First-principles data

When C2H9N4O4Sb [Cc, No. 9] is calculated with r2SCAN+rVV10, the conduction-band effective mass is 1.91 m_0.

We ran PBEsol on Ru2Ni3Al3Si2 [Amm2, No. 38] and found that its cell volume per atom is 12.0 A^3/atom.

When Zn2SSe [I-42d, No. 122] is calculated with HSE06, the calculated E_g^dir is 2.920 eV.

We ran MACE-MPA-0 (machine-learned potential) on Sr4Li3AgTe4F4 [I-42m, No. 121] (uniaxial [110] strain of -1%) and found that its cell volume per atom is 22.6 A^3/atom.

We ran HSE06+D3(BJ) on Hf3Se2Te4 [P-3m1, No. 164] and found that its cell volume per atom is 26.6 A^3/atom.

We ran rSCAN on Pb2Hf2ZrO8 [C2/m, No. 12] (under 20 GPa) and found that its directionally averaged hole effective mass (harmonic mean) is 0.761 m_0 and its median energy of optical excitations is 7.991 eV.

When PtWS4 [R-3m, No. 166] is calculated with r2SCAN+rVV10, the formation energy is -0.53 eV per atom.

When Mg2NiAl [P63/mmc] is calculated with MS-PBEl, the electronic DOS in a window of about ±0.2 eV centered on the Fermi energy is 0.337 states/eV per atom.

We ran r2SCAN on LaGe [Cmcm, No. 63] and found that its calculated band gap is 0.00 eV. As measured, LaGe (Pnma) has a band gap of 0 eV (a metal, no gap).

When Rb2NaTa3O9 [P-3m1, No. 164] is calculated with vdW-DF-C09 (remark: doubtful: it includes the strain energy of another functional's geometry), the formation energy is -2.99 eV per atom.

When Li8Se3SO16 [P2, No. 3] is calculated with mBJ, the strong-absorption onset (α = 10 μm⁻¹) is 7.463 eV, the reflectivity R(λ = 589 nm) is 4.083 %, the refractive index at 589 nm is 1.506, the imaginary part of the refractive index at 589 nm is 0.000, the refractive index at 193 nm is 1.665 and the imaginary part of the refractive index at 193 nm is 0.000.

We ran HSE06 on Sc4CoCu2Ga [R-3m, No. 166] (biaxially strained by -2.4% in the (10-10) plane) and found that its electronic DOS in a window of about ±0.2 eV centered on the Fermi energy is 0.475 states/eV per atom, its strain energy is 10.47 meV atom⁻¹ and its mean in-plane normal stress in the tension-positive convention is -4.152 GPa.